crystal & space group & system & theory & computed band gap [eV] & measured \\
\hline
GeHf$_3$Sn$_2$N$_8$ & Pm & - & PBE & 1.1 & - \\
Y-Nb-V-Sn compound YNbV$_5$Sn$_6$ & Cmm2 & - & PBEsol & 0.0 & - \\
Ag$_5$PS$_4$Cl$_2$ & Amm2 & - & HSE06@PBE & 2.6 & optical gap 2.71 eV (at room temperature, by diffuse reflectance) \\
alpha-tin monoxide & - & free-standing 2D crystal, 2L & BLYP & 1.2 & SnO (P4/nmm): optical gap 4.2 eV (nanostructure, 1 layer, electron energy-loss onset) \\
rutile-type ZrO2 & P42/mnm & (100) surface, 12.3 Å film & HSE06@PBE & 5.6 & bulk ZrO2 (phase not stated): band gap 5.8 eV (indirect) \\
Bi$_2$YSbS$_6$ & Cm & free-standing 2D crystal, 1-layer & PBE+D3(BJ) & 1.1 & - \\
phi-AgIn2 & I4/mcm & (101) surface, 6.7 Å film & PBE & 0.0 & bulk AgIn2 (C16, I4/mcm): band gap 0 eV (a metal, no gap) \\
In4TeSeS2 & #8 & atomically thin sheet, 1-layer & rev-vdW-DF2 & 1.3 & - \\